Computed values

| Formula | Symmetry | Method | Bulk modulus B_0 [GPa] | measured |
|---|---|---|---|---|
| SnPbSi4Ge6 | Pm | PET-OMAD-S (machine-learned potential) | 63 | - |
| KRbCrF6 | F-43m | MACE-MPA-0 (machine-learned potential) | 18 | - |
| Na3AsS4 | P-42_1c | DFT-PBEsol | 25 | - |
| zinc-blende CdS | F-43m | PET-OMAD-S+D3(BJ) (machine-learned potential) | 65 | CdS (hexagonal, P63mc): bulk modulus = 59 GPa (polycrystal, 293 K) |
| Ba2Pt3O8 | R-3m | DFT (LDA) | 128 | - |
| ordered NbW0.5Mo0.5 | Cmmm | PET-MAD-S 1.6 (machine-learned potential) | 159 | - |
| Co5Cu | P-62m | MACE-MPA-0 (machine-learned potential) | 179 | - |
| Sn3S2Se4 | C2/m | PET-OMat-S+D3(BJ) (machine-learned potential) | 34 | - |
| NbSiC2 | P6_3mc | DFT (LDA) | 212 | - |
| YScInN3 | P2/m | MACE-MPA-0 (machine-learned potential) | 166 | - |
| ordered ZnTe0.25Se0.5S0.25 | P-42m | Stillinger-Weber (force field) | 76 | - |
| PbSc2SnO6 | R3 | SevenNet-0 (machine-learned potential) | 133 | - |
| chalcopyrite AgGaTe2 | - | DFT (LDA) | 55 | bulk modulus = 41.2 GPa (by x-ray diffraction under pressure, on a powder) |
| Cd2ZnCl6 | C2/m | PET-OMat-S+D3(BJ) (machine-learned potential) | 21 | - |
| Sc5AlN6 | P2/m | PET-OMat-S+D3(BJ) (machine-learned potential) | 213 | - |
| ordered PbS0.25Se0.25Te0.5 | C2/m | DFT-PBEsol | 50 | - |